We ran WC on NaCl-type strontium selenide (+1.5% uniaxial deformation along [001]) and found that its m_h* (harmonic average over directions) is 0.406 mₑ.
When cubic boron phosphide (P = 6 GPa) is calculated with PBE+D4, the m_h* (harmonic average over directions) is 0.284 mₑ.
We ran PET-OMAD-S (machine-learned potential) on fluorite CdF2 [Fm-3m] and found that its volume per atom is 13.1 Å^3/atom. Measurements on it find a volume of 13.03 Å³/atom (diffraction).
We ran GW (G0W0@LDA) on rock salt calcium selenide and found that its calculated smallest direct gap is 4.435 eV. Experimentally, it has a smallest direct gap of 4.9 eV (NaCl type, single crystal, 2 K, direct gap at X point).
When Ga2InAs2Sb [I-4m2] is calculated with MACE-MPA-0 (machine-learned potential), the single-crystal elastic constant C44 is 35.47 GPa, the Poisson's ratio (Voigt–Reuss–Hill average) is 0.291, the H_V (empirical estimate) is 3.753 GPa, the longitudinal wave speed c_L in a polycrystal is 4.016 km s⁻¹, the transverse acoustic velocity v_T in polycrystalline form is 2.180 km s⁻¹ and the θ_D from elastic constants is 239.0 K.
We ran PBEsol+SOC on NaCl-type tin arsenide and found that its D(E) averaged from about 0.2 eV below to about 0.2 eV above E_F is 0.311 states/eV per atom and its average Fermi velocity is 14.98 10⁵ m/s.
We ran LDA on AlB2N2P [P3m1] (-2% biaxial strain in the (0001) plane) and found that its energy difference ΔE with respect to the unstrained lattice is 11.40 meV per atom and its ⟨σ_∥⟩ (tension positive) is -9.793 GPa.
When γ-titanium aluminide [P4/mmm] (+1.5% biaxial strain parallel to (001)) is calculated with GGA-PBEsol, the intrinsic resistivity at 300 K is 19.9 μΩ cm. Measurements on unstrained TiAl (phase not stated) find a resistivity of 48.5 μΩ cm (fused sample).
When rock salt rubidium chloride [Fm-3m] is calculated with GGA-PBE, the Hill-averaged shear modulus G_H is 7.67 GPa, the Young's modulus (Voigt–Reuss–Hill average) is 19.51 GPa, the single-crystal elastic constant C11 is 31.80 GPa, the single-crystal elastic constant C12 is 5.44 GPa, the single-crystal elastic constant C44 is 5.26 GPa and the Poisson's ratio (Voigt–Reuss–Hill average) is 0.271. Experiment gives RbCl (Fm-3m) a shear modulus of 7.75 GPa (rock salt, 298 K, Hill average of single-crystal elastic constants, ultrasonic pulse), a Young's modulus of 19.73 GPa (NaCl structure, polycrystal, 298 K, Voigt-Reuss-Hill average of single-crystal constants, from single-crystal elastic constants), a C11 of 36.1 GPa (single crystal, 300 K), a C12 of 6.2 GPa (rock salt, single crystal), a C44 of 4.75 GPa (single crystal, 222 K) and a Poisson's ratio of 0.297 (rock salt, 295 K, Hill average from single-crystal stiffnesses, ultrasonic pulse).
We ran SevenNet-l3i5 (machine-learned potential) on Ni3S2 [R32] and found that its formation enthalpy is -0.39 eV/atom. Measurements on it find a formation enthalpy of -47.5 kcal/mol (298 K, H2-H2S equilibrium).
When hexagonal ReB2 [P63/mmc] (at 16 GPa) is calculated with GGA-PBE, the volume per atom is 8.8 Å^3/atom. Experimentally, ReB2 (P63/mmc) at ambient pressure has a volume of 9.08 Å³/atom (diffraction).
When ordered AlAs0.5Sb0.5 [P-4m2] is calculated with HSE03, the calculated band gap is 1.23 eV.
When TaVC2 [P-6m2] is calculated with GGA-PBEsol, the volume per atom is 11.7 Å^3/atom.
When rutile-type iridium dioxide (+1.6% biaxial strain parallel to (001)) is calculated with SevenNet-l3i5 (machine-learned potential), the energy difference ΔE with respect to the unstrained lattice is 6.074 meV per atom and the ⟨σ_∥⟩ (tension positive) is 5.385 GPa.
When TiAl2 [Fm-3m] is calculated with GGA-PBEsol, the D(E) averaged from about 0.2 eV below to about 0.2 eV above E_F is 0.635 states/eV per atom, the average Fermi velocity is 4.149 10⁵ m/s, the Hill-averaged shear modulus G_H is 8.05 GPa, the Young's modulus (Voigt–Reuss–Hill average) is 23.33 GPa, the single-crystal elastic constant C11 is 87.84 GPa and the single-crystal elastic constant C12 is 69.36 GPa.
When antiperovskite Ca3NGe is calculated with r2SCAN+rVV10, the calculated band gap is 0.00 eV.
We ran GGA-PBEsol on zinc blende ZnS (-3% uniaxial deformation along [001]) and found that its volumetric mass density is 4.237 g cm⁻³, its average nearest-neighbor distance is 2.316 Å, its d_min(S–first shell) is 2.316 Å, its longest S–neighbour distance in the first coordination sphere is 2.316 Å and its mean transverse strain ε_trans is 1.162 %. In experiments on unstrained ZnS (α, cubic, F-43m), the density is 4.09 g/cm³ (293 K).
When dibarium nitride [R-3m] (+1.2% biaxial strain parallel to (0001)) is calculated with r²SCAN, the (0001) out-of-plane strain is -0.301 %.
We ran GGA-PBEsol on Hg2ZnS3 [P3m1] and found that its lowest Γ-point phonon frequency excluding acoustic modes (imaginary reported as negative) is 21.86 cm-1.
When NbSiAs [P4/nmm] is calculated with GGA-PBE, the D(E) averaged from about 0.2 eV below to about 0.2 eV above E_F is 0.243 states/eV per atom.
When hexagonal magnesium diboride (-0.5% uniaxial deformation along [11-20]) is calculated with LDA (VWN), the calculated band gap is 0.00 eV. Experiment gives unstrained MgB2 (P6/mmm) a band gap of 0 eV (a metal, no gap).
We ran GW (G0W0@PBE) on magnesium germanium nitride [P3m1] and found that its calculated band gap is 1.22 eV. As measured, MgGeN2 (Pna21) has a band gap of 4.28 eV (film, optical transmittance).
When NaCl-type calcium sulphide (-0.75% biaxial strain parallel to (001)) is calculated with GGA-PBEsol, the volumetric mass density is 2.717 g cm⁻³, the average nearest-neighbor distance is 2.795 Å, the d_min(S–first shell) is 2.795 Å, the longest S–neighbour distance in the first coordination sphere is 2.823 Å and the (001) out-of-plane strain is 0.252 %. In experiments on unstrained CaS (cubic, Fm-3m), the density is 2.59 g/cm³ (298 K).
We ran RPBE on rock salt barium sulphide (under biaxial strain of +1.5% in the (111) plane, other dimensions fixed) and found that its m_h* (harmonic average over directions) is 0.636 mₑ.
When AlB2-type molybdenum diboride (P = 12 GPa) is calculated with GGA-PBEsol, the lattice constant a is 2.987 Å, the c is 3.233 Å, the volumetric mass density is 7.815 g cm⁻³, the average nearest-neighbor distance is 1.938 Å, the d_min(Mo–first shell) is 2.364 Å and the longest Mo–neighbour distance in the first coordination sphere is 2.364 Å. In the lab, MoB2 (C32, P6/mmm) at ambient pressure shows a = 3.05, c = 3.11 Å. In the lab, MoB2 (hexagonal, P6/mmm) at ambient pressure shows a density of 7.8 g/cm³.
When fluorite-type platinum dialuminide is calculated with PET-OMAD-S (machine-learned potential), the Hill-averaged shear modulus G_H is 45.34 GPa, the Young's modulus (Voigt–Reuss–Hill average) is 122.2 GPa, the single-crystal elastic constant C11 is 181.5 GPa, the single-crystal elastic constant C12 is 108.9 GPa, the single-crystal elastic constant C44 is 52.63 GPa and the Poisson's ratio (Voigt–Reuss–Hill average) is 0.347.
We ran HSE06@PBE on ordered Si0.5Sn0.5 [P-6m2] (remark: doubtful: the step to a band edge, which was taken from another method's bands, may not hold here) and found that its calculated smallest direct gap is 0.598 eV.
When beta-cristobalite silicon dioxide [I-42d] (-1.5% biaxial strain parallel to (110)) is calculated with r²SCAN, the volume per atom is 14.6 Å^3/atom. As measured, unstrained SiO2 (P3121) has a volume of 12.58 Å³/atom (diffraction).
When AlBP2 [P3m1] (+1% biaxial strain parallel to (11-20)) is calculated with r²SCAN, the calculated smallest direct gap is 1.473 eV.
When Ba4Cl5F3 [P-43m] is calculated with GGA-PBEsol, the formation enthalpy is -2.98 eV/atom.
We ran r²SCAN on Ni2Ga3 [P-3m1] (under biaxial strain of +2% in the (0001) plane, other dimensions fixed) and found that its D(E) averaged from about 0.2 eV below to about 0.2 eV above E_F is 0.273 states/eV per atom, its intraband plasma frequency ω_p (isotropic average) is 5.359 eV, its basal-plane Drude plasma energy ħω_p is 5.752 eV, its c-axis Drude plasma frequency is 4.473 eV, its ρ × λ (directional average) is 13.86 10⁻¹⁶ Ω m² and its product of resistivity and electron mean free path in the ab plane is 12.15 10⁻¹⁶ Ω m².
We ran GGA-PBEsol on D022 NbPd3 and found that its D(E) averaged from about 0.2 eV below to about 0.2 eV above E_F is 0.466 states/eV per atom, its average Fermi velocity is 4.586 10⁵ m/s, its Hill-averaged shear modulus G_H is 96.04 GPa, its Young's modulus (Voigt–Reuss–Hill average) is 252.8 GPa, its single-crystal elastic constant C11 is 309.8 GPa and its single-crystal elastic constant C12 is 201.2 GPa.